Co4 Mn1 Ti3 (space group #166) | DFT (r2SCAN) | calculated band gap 0.00 eV
spinel Fe2GeO4, start: r²SCAN+U | DFT (r2SCAN+U) | starting DFT+U (r2SCAN+U) gap for G0W0 1.20 eV
Cu2 Hg1 Sn1 Te4 (space group #121), point defect H_i | the study of a defect in HSE06 (with r2SCAN's lattice and size correction) | HSE06 ΔE_form(H_i, q = +1) at the top of the valence band with the chemical potential taken from H2 gas 1.33 eV
Al31 Bi16 Mo1 Sb16 (space group #5), (11-1) surface plane | r2SCAN+rVV10 | specific surface energy 0.66 J/m2
Ba1 P1 Sn1 (space group #129) | DFT (r2SCAN) | energy cost of the most favourable interchange of two atoms of different species 1.67 eV
Li2TeCl6 (space group P-31m) | r2SCAN+rVV10 | E_form -1.34 eV/atom
Pb3O5 (space group Cmce) | hybrid DFT (HSE06) | calculated band gap 1.93 eV
AlV3O9 (space group C2/c) | DFT (r2SCAN) | volume 14.5 Å³/atom
alpha-As2Te3 (space group #12) | r2SCAN+rVV10 | magnetization M 0.00 μB/atom
IrBe (space group Pm-3m) | RPBE (remark: −0.27 eV on another face) | RPBE adsorption energy of N -0.04 eV
Cd3 Ge1 K2 P4 (space group #8), (11-1) surface plane | DFT (r2SCAN) | specific surface energy 0.39 J/m2
Os2 Ta1 Ti1 (space group #225), (110) surface plane | DFT (r2SCAN) | r2SCAN energy change on adsorption of H2O without dissociation -1.04 eV
Co15 Ti2 Y2 (space group #166), (10-11) surface plane | DFT (r2SCAN) | ΔE_F* (r2SCAN) -1.972 eV
CrO2 (space group Pnma) | DFT (r2SCAN) | volume 10.3 Å³/atom [measured: CrO2 (P42/mnm): volume = 9.50 Å³/atom (diffraction)]
In2 Sb1 Se1 (space group #141) | r2SCAN+rVV10 | magnetization M 0.00 μB/atom
Fe3 Mo6 N2 Ni1 (space group #4), (001) surface plane | DFT (r2SCAN) | workfunction 4.31 eV
Hf2 Sb3 Te1 (space group #58), (110) surface plane, slab: large | DFT (r2SCAN) | ΔE_F* (r2SCAN) -1.991 eV
Cs2Li2As (space group R-3m) | r2SCAN+rVV10 | magnetization M 0.00 μB/atom
Ga2 Ni1 Ru1 (space group #123) | DFT (r2SCAN) | volume 12.8 Å³/atom
Ag2BiCuO4 (space group P1) | hybrid DFT (HSE06) | calculated smallest direct band-gap energy E_g,dir 1.21 eV | calculated band-gap energy (incl. SOC) 0.76 eV
O4 Rb4 Th1 (space group #12), (001) surface plane | DFT (r2SCAN) | specific surface energy 0.11 J/m2
Cr1 O7 Rb1 V2 (space group #13) | hybrid DFT (HSE06) | calculated smallest direct band-gap energy E_g,dir 3.18 eV | calculated band-gap energy (incl. SOC) 3.06 eV
Rb2 Se5 (space group #19) | r2SCAN+rVV10 | calculated band gap 1.08 eV
BaInIO6 (space group P312) | DFT (r2SCAN) | E_form -1.56 eV/atom